Calculations on NaSr<sub>3</sub>Zr<sub>4</sub>(AsO<sub>4</sub>)<sub>8</sub> (space group P1, no. 1) with r²SCANh yield a formation enthalpy of -2.27 eV/atom.
With HSE, we obtain for calcium aluminum selenide (CaAl<sub>2</sub>Se<sub>4</sub>) (space group Cccm, no. 66) a calculated minimum direct band gap of 4.06 eV and a calculated SOC-corrected band gap of 3.87 eV.
Experimentally, Cu3Nb2O8 (P-1) has a band gap of 2.5 eV (film, 145 nm, 295 K, UV-vis absorption edge). With RPBE, we obtain for Cu3Nb2O8 (space group P-1) (compare: mixture) a RPBE band gap of 0.51 eV.
With GGA-PBEsol, we obtain for magnesium zirconium oxide (MgZr<sub>3</sub>O) (space group Cmcm, no. 63) a magnetization M of 0.00 Bohr magnetons per atom.
Calculations on delta-Sb<sub>2</sub>Te(0001) surface with rev-vdW-DF2 yield an E<sub>surf</sub> of 0.24 J m-2.
With r²SCAN, we obtain for UPd5Al2 (space group I4/mmm) a formation enthalpy of -0.79 eV/atom.
Calculations on strontium terbium fluoride (SrTbF<sub>5</sub>) (space group C2/c, no. 15) with r²SCAN yield a volume per atom of 13.7 Å^3/atom.
Calculations on Ge3As2Te6 (space group R-3m) with vdW-DF-cx yield a calculated electronic band gap of 0.19 eV.
Calculations on barium strontium niobium oxide (BaSr<sub>7</sub>Nb<sub>16</sub>O<sub>32</sub>) (space group Cm, no. 8) with r²SCANh yield a formation enthalpy of -2.90 eV/atom.
With r²SCAN, we obtain for iron tin arsenide (Fe<sub>48</sub>Sn<sub>15</sub>As) (space group Fmm2, no. 42) a calculated electronic band gap of 0.00 eV.
With an optimally tuned hybrid (PBE-based, with a spin-orbit correction), we obtain for Zn<sub>2</sub>AlO<sub>2</sub>N (space group Cmc2<sub>1</sub>, no. 36) a calculated E<sub>g</sub>^dir − E<sub>g</sub> (optimally tuned hybrid) of 0.00 eV.
With RPBE, we obtain for the (113) surface of Y2NiIn8 (space group P4/mmm) a DFT-RPBE adsorption energy E<sub>ad</sub> of molecularly adsorbed N<sub>2</sub> of -0.31 eV.
With r²SCAN+rVV10, we obtain for the (11-22) surface of ThAu<sub>2</sub> intermetallic (space group P6/mmm, no. 191) an E<sub>surf</sub> of 1.44 J m-2.
Calculations on the (331) surface of indium niobium oxide (InNbO<sub>3</sub>) (space group Fd-3m, no. 227) with r²SCAN (remark: perhaps lowered by a distortion) yield an E<sub>surf</sub> of 0.68 J m-2.
Calculations on FeIr<sub>4</sub> intermetallic (space group I4/m, no. 87) with r²SCAN yield a formation enthalpy of -0.08 eV/atom.
With r²SCAN, we obtain for Sr2CuO2Cl (space group R-3m) a bulk modulus B of 56 GPa.
Calculations on AcRh<sub>3</sub>Sn<sub>2</sub> intermetallic (space group P6/mmm, no. 191) with r²SCAN yield a shear modulus μ of 69 GPa and a Young's modulus of 176 GPa.
With r²SCAN, we obtain for the (150) surface of HfPtZn<sub>2</sub> intermetallic (space group Cmcm, no. 63) an E<sub>surf</sub> of 1.48 J m-2.
Calculations on stannite-type Cu<sub>2</sub>HgSnSe<sub>4</sub> with r²SCAN yield a shear modulus μ of 22 GPa and a Young's modulus of 58 GPa.
Calculations on RbCu2Sb2 (space group C2/m) with r²SCAN yield a formation enthalpy of -0.22 eV/atom.
Calculations on the (31-1) surface of silver magnesium gallium selenide (AgMgGaSe<sub>3</sub>) (space group Cm, no. 8) with r²SCAN+rVV10 yield an E<sub>surf</sub> of 0.54 J m-2.
Calculations on CaIn (space group Pm-3m) with r²SCAN yield a magnetization M of 0.00 Bohr magnetons per atom.
With r²SCAN, we obtain for ScCoNiSn (space group F-43m) a particle elongation (Gibbs–Wulff construction) of 1, a flatness of the equilibrium crystal shape of 1, a mean surface energy of the equilibrium morphology of 1.597 J m-2, a formation energy of a 5 nm nanoparticle of -0.273 eV/atom and a sphericity of the equilibrium crystal shape of 0.94.
With r²SCAN+rVV10, we obtain for rubidium lead telluride (Rb<sub>2</sub>Pb<sub>2</sub>Te<sub>3</sub>) (space group Pnma, no. 62) a volume per atom of 40.1 Å^3/atom.
With RPBE, we obtain for TiNb2C3 (space group Immm) (slab: large) a hydrogen adsorption energy calculated with the RPBE functional of 0.17 eV, a DFT-RPBE OH adsorption energy of -0.081 eV and a RPBE adsorption energy of H relative to that of OH of 0.25 eV.
With r²SCAN, we obtain for TaRu2Be (space group Fm-3m) a bulk modulus B of 251 GPa.
With r²SCAN+rVV10, we obtain for the (001) surface of rubidium copper telluride (RbCuTe<sub>3</sub>) (space group P2<sub>1</sub>/c, no. 14) a VBM depth below vacuum of 2.67 eV.
Calculations on scandium zirconium carbide (Sc<sub>2</sub>Zr<sub>3</sub>C<sub>4</sub>) (space group C2/m, no. 12) with GGA-PBEsol yield a bulk modulus B of 160 GPa.
Calculations on MnFe<sub>8</sub> intermetallic (space group Fmmm, no. 69) with r²SCAN yield a volume per atom of 11.9 Å^3/atom.
Calculations on barite (barium sulphate) with r²SCAN yield a particle elongation (Gibbs–Wulff construction) of 1.089, a flatness of the equilibrium crystal shape of 1.11, a fraction of the Wulff shape covered by the predominant {hkl} family of 51 %, a mean surface energy of the equilibrium morphology of 0.43 J m-2, a formation energy of a 5 nm nanoparticle of -2.398 eV/atom and a sphericity of the equilibrium crystal shape of 0.87.
Calculations on BaSrZrNbO<sub>6</sub> (space group P4mm, no. 99) with r²SCAN yield a bulk modulus B of 173 GPa.
With r²SCAN+rVV10, we obtain for potassium strontium tantalum oxide (KSrTa<sub>2</sub>O<sub>6</sub>) (space group P4/mmm, no. 123) a Young's modulus of 298 GPa.